{"compound": "CdPbTe2", "space_group": "P-4m2", "method": "PET-OMAD-S (machine-learned potential)", "formation enthalpy [eV atom⁻¹]": -0.20}
{"compound": "boron nitride (BN)", "space_group": "#42", "system": "-3% uniaxial deformation along [001], cell otherwise fixed", "method": "HSE06@PBE", "theoretical smallest valence-to-conduction band gap at the same k-point [eV]": 6.004, "lab value": "BN (hexagonal (layered), P63/mmc): smallest direct gap 6.42 eV (film, 300 K, photocurrent excitation spectroscopy)"}
{"compound": "yttrium nickelate (YNiO3)", "space_group": "#167", "system": "at the lattice parameters of LaNiO3", "method": "GGA-PBEsol", "average nearest-neighbor distance ⟨d_NN⟩ [Å]": 2.012, "mean bond length between the Y site and its 9 nearest neighbours [Å]": 2.548}
{"compound": "lanthanum scandate (LaScO3)", "space_group": "#156", "system": "pressure: 8 GPa", "method": "r²SCAN", "atomic volume [Å³/atom]": 13.1, "lab value": "LaScO3 (Pnma) at ambient pressure: volume 13.31 Å³/atom (diffraction)"}